rhombohedral TiSc2CaO6 [R-3, #148]
functional: r²SCAN+rVV10
volume: 13.0 Å³/atom

monoclinic CdCu2SiSeTe3 [Cm, #8]
functional: PBEsol
volume: 25.9 Å³/atom

cubic RhTa3 [Pm-3n, #223]
functional: PET-OMAD-S (machine-learned potential)
volume: 16.7 Å³/atom

gamma-copper(I) bromide [F-43m, #216]
functional: r2SCAN
volume: 22.6 Å³/atom
experiment: volume 23.03 Å³/atom (diffraction)

monoclinic rubidium ozonide (RbO3) [P21, #4]
functional: HSE12
remark: doubtful: it relaxed to a cell whose proportions differ from the given one's by over 8%
volume: 17.8 Å³/atom

rhombohedral Sc2SiGeSe6 [R3, #146], (0001) plane strained biaxially by -4.5%
functional: rVV10
volume: 23.7 Å³/atom

Sn3Te2I2 [C2/m]
functional: OFR2
volume: 36.0 Å³/atom

trigonal Ge3Si2C [P3m1, #156], (11-20) plane strained biaxially by +2.4%
functional: r²SCAN+SOC
volume: 18.8 Å³/atom

rhombohedral GeSc2Se4 [R3m, #160]
functional: rVV10
volume: 25.1 Å³/atom

monoclinic ZrHf2SSe5 [Cm, #8], (001) plane strained biaxially by +1%
functional: rVV10
volume: 25.8 Å³/atom

trigonal AlGa5Sb4As2 [P3m1, #156]
functional: r2SCAN
volume: 27.3 Å³/atom

tetragonal AgW [P4/nmm, #129]
functional: PBEsol
volume: 16.4 Å³/atom